When CaTe in P63/mmc is calculated with TM, the atomic volume is 32.1 Å3/atom. As measured, CaTe (Fm-3m) has a volume of 31.93 Å³/atom (diffraction).
When ordered Cu5Sn0.5Ge0.5 in No. 12 (at 6 GPa) is calculated with HISS, the atomic volume is 12.4 Å3/atom.
When PPd2SnSr in No. 107 is calculated with PET-OMAD-S (machine-learned potential), the atomic volume is 20.1 Å3/atom.
We ran DFT-r2SCAN on IrPt2Si3 in No. 123 and found that its atomic volume is 13.9 Å3/atom.
We ran DFT-r2SCAN on Pt2Te in No. 194 (+3% uniaxial strain along [1-100]) and found that its atomic volume is 19.7 Å3/atom.
When Ag3Ge in No. 221 is calculated with DFT-r2SCAN, the atomic volume is 17.3 Å3/atom.
When BaAu2GaGe in I-4m2 (-2.25% biaxial strain in the (110) plane) is calculated with rev-vdW-DF2, the atomic volume is 23.3 Å3/atom.
When AlS in No. 12 is calculated with HSE06+D3(BJ), the atomic volume is 21.0 Å3/atom.
When rhombohedral perovskite KNbO3 (-1.5% uniaxial strain along [1-100]) is calculated with TM, the atomic volume is 13.0 Å3/atom. As measured, unstrained KNbO3 (P4mm) has a volume of 12.98 Å³/atom (diffraction).
We ran DFT-PBEsol on K3SeTaTe3 in No. 160 (+0.8% uniaxial strain along [1-100]) and found that its atomic volume is 36.2 Å3/atom.
We ran DFT-PBEsol on Ba2Mg3Ge in R-3m and found that its atomic volume is 28.8 Å3/atom.
When CuHfNiPd in No. 47 is calculated with r²SCAN+rVV10, the atomic volume is 14.1 Å3/atom.
We ran DFT-r2SCAN on AlAs2In3Sb2 in No. 25 (+1% uniaxial strain along [010]) and found that its atomic volume is 30.3 Å3/atom.
When Ca3N2 in P63/mmc is calculated with PBEsol+D3(BJ), the atomic volume is 18.1 Å3/atom.
We ran rVV10 on GeO in No. 44 and found that its atomic volume is 19.8 Å3/atom.
When AlAuSr2 in No. 160 is calculated with DFT-r2SCAN, the atomic volume is 36.0 Å3/atom.